FePt2Zn in P4/mmm, No. 123
functional: DFT-LDA
remark: doubtful
magneto-crystalline anisotropy energy per atom (positive values indicate an easy axis): 0.255 meV atom⁻¹
MCA energy density (+ easy axis, − easy plane): 3.071 MJ/m³

NiRhAl2 in Fm-3m, No. 225
functional: AM05
enthalpy of formation: -0.8 eV atom⁻¹

Hf2SnSSe5 in Cm, No. 8
functional: r2SCAN+D3(BJ)
directional harmonic mean hole mass ⟨1/mh*⟩⁻¹: 0.527 mₑ

Ta2NbS6 in P-31m, No. 162
functional: rev-vdW-DF2
calculated bandgap: 0.0 eV

Ga4BN2P3 in R3m
functional: r2SCAN meta-GGA
atomic volume: 16 A^3/atom

LiTiRhGe in F-43m, No. 216
functional: r2SCAN meta-GGA
remark: doubtful
directional harmonic mean hole mass ⟨1/mh*⟩⁻¹: 0.878 mₑ

AgAlGeO4 in I-4, No. 82, (001) in-plane biaxial strain of +2.4%
functional: r2SCAN meta-GGA
a: 5.209 Å
lattice parameter c: 22.45 Å
mass density: 4.439 g/cc
average nearest-neighbor distance: 1.828 Å
minimum first-shell distance around Al: 1.742 Å
maximum first-shell Al–neighbour separation r_max: 1.790 Å

In2Ga5P7 in R3m, No. 160, +1.5% uniaxial strain parallel to [0001]
functional: GAM
calculated bandgap: 1.3 eV

Co2N in Pnnm, No. 58
functional: r2SCAN meta-GGA
atomic volume: 9 A^3/atom
experiment: volume = 9.52 Å³/atom (diffraction)

MnIr2Zn in Fm-3m, No. 225
functional: WC
remark: not the ground state
calculated bandgap: 0.0 eV

SbS in P63/mmc
functional: PET-OMat-S (machine-learned potential)
atomic volume: 23 A^3/atom

FeCo4Pd in P6/mmm
functional: HSE06 hybrid DFT
electronic density of states near the Fermi level (within about 0.2 eV): 0.385 states/eV per atom
spin polarization near the Fermi level: -46.65 %
maximum local spin moment: 3.302 μB

ordered In0.25Ga0.75P in P3m1, No. 156, (10-10) in-plane biaxial strain of -3%
functional: r2SCAN+rVV10
lattice parameter c: 12.55 Å
mass density: 4.537 g/cc
average nearest-neighbor distance: 2.333 Å
minimum first-shell distance around In: 2.441 Å
maximum first-shell In–neighbour separation r_max: 2.485 Å
strain along the (10-10) plane normal: 1.951 %

Pb3CdSe2Te2 in R-3m, No. 166
functional: DFT (PBEsol)
calculated Eg^dir: 0.690 eV

Na3Mn2BiO6 in C2, No. 5
functional: DFT (PBEsol)
average electron effective mass: 1.62 mₑ

rhombohedral CdSnO3, -1.2% uniaxial strain parallel to [1-100]
functional: DFT (PBEsol)
atomic volume: 13 A^3/atom

Bi2FeScO6 in P4/mmm, No. 123
functional: SCAN
remark: doubtful
electronic density of states near the Fermi level (within about 0.2 eV): 0.522 states/eV per atom
maximum local spin moment: 1.888 μB

YAu4Ag2 in I4/mmm, No. 139, (001) in-plane biaxial strain of -1%
functional: PET-MAD-S 1.6 (machine-learned potential)
atomic volume: 19 A^3/atom

YbFe2O4 in C2/m
functional: HSE06 hybrid DFT
remark: 4f moments left out
maximum local spin moment: 4.082 μB

Ti2Ni4SnGa in P4/mmm, No. 123
functional: PET-OMat-S (machine-learned potential)
GH: 38.08 GPa
Hill-averaged Young's modulus: 105.3 GPa
stiffness matrix element C11: 202.2 GPa
stiffness matrix element C12: 111.7 GPa
stiffness matrix element C13: 134.1 GPa
stiffness matrix element C33: 175.8 GPa

CdZnGeSe4 in I-4, No. 82, (001) in-plane biaxial strain of -1.5%
functional: TASK
remark: doubtful
directional harmonic mean hole mass ⟨1/mh*⟩⁻¹: 0.835 mₑ

ScZrP2 in R-3m, No. 166, +1.2% uniaxial strain parallel to [0001]
functional: r2SCAN meta-GGA
atomic volume: 19 A^3/atom

YSeO3F in P-1
functional: vdW-DF-cx
calculated bandgap: 4.1 eV

Au6CuAl2 in C2/m
functional: EAM (force field)
atomic volume: 17 A^3/atom

anti-NiAs-type NbN, [0001], [1-100] shear strain component = +2.25%
functional: r2SCAN-L
electronic density of states near the Fermi level (within about 0.2 eV): 0.194 states/eV per atom
Fermi velocity averaged over the Fermi surface: 4.232 10⁵ m/s
ΔE vs. the undeformed cell: 3.403 meV atom⁻¹
shear stress component: 4.517 GPa

Ti2TaMo5 in P4/mmm
functional: MACE-MPA-0 (machine-learned potential)
enthalpy of formation: -0.1 eV atom⁻¹

Ti2MnRh2CoAl2 in P-4m2, No. 115
functional: PET-OMat-S (machine-learned potential)
B0: 180 GPa

Zr6AlGa2N3 in C2/m, No. 12
functional: r2SCAN meta-GGA
atomic volume: 16 A^3/atom

Pd5Cu3 in I4mm
functional: r2SCAN meta-GGA
atomic volume: 14 A^3/atom

CoZnAl2 in Cmcm, No. 63
functional: r2SCAN meta-GGA
enthalpy of formation: -0.2 eV atom⁻¹

K2Fe2AlGaH12 in C2, No. 5, (001) in-plane biaxial strain of +3%
functional: r2SCANh
calculated bandgap: 2.8 eV

MgHfZnCd in Amm2, No. 38
functional: PET-OMAD-S (machine-learned potential)
atomic volume: 19 A^3/atom